First-principles data

Within r2SCAN, LaNi2P2 in I4/mmm is found to have a unit-cell parameter a of 3.991 Å, a c of 9.698 Å, a D_calc of 6.843 g/cm3, a ⟨d_NN⟩ of 2.452 Å and a minimum distance between any two atoms of 2.288 Å. In experiments on it, a = 4.014, c = 9.647 Å (room-temperature powder XRD). Within PBE, rock-salt NaCl in Fm-3m is found to have a unit-cell parameter a of 5.708 Å, a D_calc of 2.087 g/cm3, a ⟨d_NN⟩ of 2.854 Å and an average distance from Na to its 6 nearest neighbors of 2.854 Å. As measured, it has a = 5.64 Å and a density of 2.17 g/cm³ (rock salt).